Simulation summary

crystal	space group	case	functional	remark	result	experiment
B20 MnSi	-	under uniaxial strain of +2.4% in the [110] direction, other dimensions fixed	DFT-LDA	-	DOS within ~0.2 eV of E<sub>F</sub> 0.681 states/eV per atom; spin polarization near the Fermi level -40.47 %; largest local spin magnetic moment μ<sub>spin</sub> 1.127 μB	unstrained MnSi (B20, P213): ordered moment 0.4 μB (for Mn, approximate, helical ordered state)
Bi<sub>2</sub>RuAlO<sub>6</sub>	Fm-3m, cubic	at a pressure of 6 GPa	GGA-PBE	-	DOS within ~0.2 eV of E<sub>F</sub> 0.437 states/eV per atom; spin polarization near the Fermi level -9.87 %	-
CuIn	R-3m, rhombohedral	at the lattice parameters of AuIn	r2SCAN+rVV10	doubtful: it relaxed to a cell whose proportions differ from the given one's by over 8%	DOS within ~0.2 eV of E<sub>F</sub> 0.410 states/eV per atom; Fermi velocity averaged over the Fermi surface 12.59 10⁵ m/s	-
TaSiAs	P4/nmm	+1% biaxial strain in the (001) plane, other dimensions held	GGA-PBEsol	-	DOS within ~0.2 eV of E<sub>F</sub> 0.267 states/eV per atom; E<sub>strained</sub> − E<sub>unstrained</sub> 3.862 meV/atom; mean biaxial stress (tension positive) 3.920 GPa	-
RhCo	R-3m, rhombohedral	+3.6% (11-20) biaxial strain, out-of-plane dimension fixed	PW91	-	DOS within ~0.2 eV of E<sub>F</sub> 1.556 states/eV per atom; Fermi velocity averaged over the Fermi surface 3.287 10⁵ m/s; spin polarization near the Fermi level -39.69 %; largest local spin magnetic moment μ<sub>spin</sub> 1.933 μB; E<sub>strained</sub> − E<sub>unstrained</sub> 45.28 meV/atom; mean biaxial stress (tension positive) 14.52 GPa	-
NbTaCSi	R3m, rhombohedral	at a pressure of 10 GPa	GGA-PBEsol	-	DOS within ~0.2 eV of E<sub>F</sub> 0.656 states/eV per atom; Fermi velocity averaged over the Fermi surface 5.174 10⁵ m/s	-
fcc Au	-	-	r²SCAN	-	DOS within ~0.2 eV of E<sub>F</sub> 0.264 states/eV per atom; Fermi velocity averaged over the Fermi surface 14.40 10⁵ m/s	-
V3SnS8	-	sheet	r²SCAN	doubtful	DOS within ~0.2 eV of E<sub>F</sub> 0.429 states/eV per atom	-
Ag<sub>2</sub>CuSn	P3m1, trigonal	-	PBE+rVV10L	-	DOS within ~0.2 eV of E<sub>F</sub> 0.345 states/eV per atom	-
MoReSe<sub>3</sub>Te	P3m1, trigonal	at a pressure of 3 GPa	DFT-LDA	-	DOS within ~0.2 eV of E<sub>F</sub> 0.590 states/eV per atom; spin polarization near the Fermi level 5.18 %; largest local spin magnetic moment μ<sub>spin</sub> 0.221 μB	-
La6MgInC2	P4/mmm	-	GGA-PBEsol	-	DOS within ~0.2 eV of E<sub>F</sub> 1.101 states/eV per atom	-
ordered Hf<sub>0.5</sub>Ti<sub>0.5</sub>C	C2/m, monoclinic	-	GGA-PBEsol	-	DOS within ~0.2 eV of E<sub>F</sub> 0.149 states/eV per atom	-
TiMoTe<sub>4</sub>	P-6m2, hexagonal	[1-100] axis strained uniaxially by +1%	rev-vdW-DF2	-	DOS within ~0.2 eV of E<sub>F</sub> 0.334 states/eV per atom; E<sub>strained</sub> − E<sub>unstrained</sub> 0.570 meV/atom; uniaxial stress (+ tensile, − compressive) 0.790 GPa	-
InAgOTe	P3m1, trigonal	-	r2SCAN+D3(BJ)-ATM	-	DOS within ~0.2 eV of E<sub>F</sub> 0.411 states/eV per atom; Fermi velocity averaged over the Fermi surface 4.493 10⁵ m/s	-
TiFe	Pm-3m	-	TPSS	-	DOS within ~0.2 eV of E<sub>F</sub> 0.250 states/eV per atom; Fermi velocity averaged over the Fermi surface 5.234 10⁵ m/s	-
Hf<sub>2</sub>Ga<sub>6</sub>C	Fm-3m, cubic	-	DFT-LDA	-	DOS within ~0.2 eV of E<sub>F</sub> 0.608 states/eV per atom	-
NbO<sub>2</sub>	P4<sub>2</sub>/mnm, tetragonal	at the lattice parameters of TiO<sub>2</sub>	GGA-PBEsol	-	DOS within ~0.2 eV of E<sub>F</sub> 0.583 states/eV per atom	-
ScNbC2	R-3m	-1% biaxial strain in the (0001) plane	GGA-PBEsol	-	DOS within ~0.2 eV of E<sub>F</sub> 0.157 states/eV per atom; Fermi velocity averaged over the Fermi surface 5.449 10⁵ m/s; E<sub>strained</sub> − E<sub>unstrained</sub> 3.764 meV/atom; mean biaxial stress (tension positive) -5.286 GPa	-
SrTi<sub>3</sub>O<sub>6</sub>	P4/mmm, tetragonal	-	GGA-PBEsol	-	DOS within ~0.2 eV of E<sub>F</sub> 0.445 states/eV per atom; spin polarization near the Fermi level 72.29 %; largest local spin magnetic moment μ<sub>spin</sub> 1.449 μB	-
WMoP2I2	P-6m2	-	DFT-LDA	-	DOS within ~0.2 eV of E<sub>F</sub> 0.775 states/eV per atom	-
RuAl	P-6m2	on the lattice of RuIr	GGA-PBE	-	DOS within ~0.2 eV of E<sub>F</sub> 0.813 states/eV per atom	-
NbC<sub>2</sub>	P6/mmm, hexagonal	-	GGA-PBEsol	-	DOS within ~0.2 eV of E<sub>F</sub> 0.452 states/eV per atom; Fermi velocity averaged over the Fermi surface 8.140 10⁵ m/s	-
Ta<sub>2</sub>WMo<sub>2</sub>	Fmmm, orthorhombic	+3% isotropic strain within the (001) plane	rSCAN	-	DOS within ~0.2 eV of E<sub>F</sub> 0.564 states/eV per atom; E<sub>strained</sub> − E<sub>unstrained</sub> 30.77 meV/atom; mean biaxial stress (tension positive) 9.493 GPa	-
NiRu	Pm-3m, cubic	at a pressure of 1.5 GPa	r²SCAN	-	DOS within ~0.2 eV of E<sub>F</sub> 1.037 states/eV per atom; Fermi velocity averaged over the Fermi surface 4.758 10⁵ m/s	-
CoCu	P-6m2, hexagonal	-	WC	-	DOS within ~0.2 eV of E<sub>F</sub> 1.023 states/eV per atom; Fermi velocity averaged over the Fermi surface 3.125 10⁵ m/s; spin polarization near the Fermi level -65.97 %; largest local spin magnetic moment μ<sub>spin</sub> 1.560 μB	-
FeBr<sub>2</sub>	-	two-dimensional crystal	GGA-PBE	-	DOS within ~0.2 eV of E<sub>F</sub> 0.967 states/eV per atom; spin polarization near the Fermi level -100 %; largest local spin magnetic moment μ<sub>spin</sub> 3.496 μB	-
Heusler ZrCu2Al	Fm-3m	-	GGA-PBE	-	DOS within ~0.2 eV of E<sub>F</sub> 0.325 states/eV per atom; Fermi velocity averaged over the Fermi surface 6.984 10⁵ m/s	-
Au<sub>3</sub>Ag<sub>2</sub>Cu<sub>2</sub>In<sub>2</sub>	P3m1, trigonal	-	GGA-PBE	-	DOS within ~0.2 eV of E<sub>F</sub> 0.272 states/eV per atom	-
B2 AuTi	-	-	GGA-PBE	-	DOS within ~0.2 eV of E<sub>F</sub> 1.210 states/eV per atom; Fermi velocity averaged over the Fermi surface 2.720 10⁵ m/s; spin polarization near the Fermi level 25.70 %; largest local spin magnetic moment μ<sub>spin</sub> 0.689 μB	AuTi (orthorhombic Pmma): ordered moment 0.15 μB (for Ti, neutron diffraction)
Ni<sub>2</sub>Ge	P6<sub>3</sub>/mmc, hexagonal	-	SCAN	-	DOS within ~0.2 eV of E<sub>F</sub> 0.592 states/eV per atom	-
rock-salt ZrN	Fm-3m, cubic	-	r²SCAN	-	DOS within ~0.2 eV of E<sub>F</sub> 0.326 states/eV per atom; Fermi velocity averaged over the Fermi surface 10.40 10⁵ m/s; Hill shear modulus 157.3 GPa; Young's modulus E in the Hill approximation 393.8 GPa; elastic stiffness c11 562.0 GPa; elastic stiffness c12 115.5 GPa	shear modulus 157 GPa (cubic rocksalt), Young's modulus 510 GPa (fcc), C11 471 GPa (rock salt), C12 88 GPa (rock salt)
PtCu<sub>3</sub>	Pmmm, orthorhombic	-	WC	-	DOS within ~0.2 eV of E<sub>F</sub> 0.352 states/eV per atom; Fermi velocity averaged over the Fermi surface 7.005 10⁵ m/s	-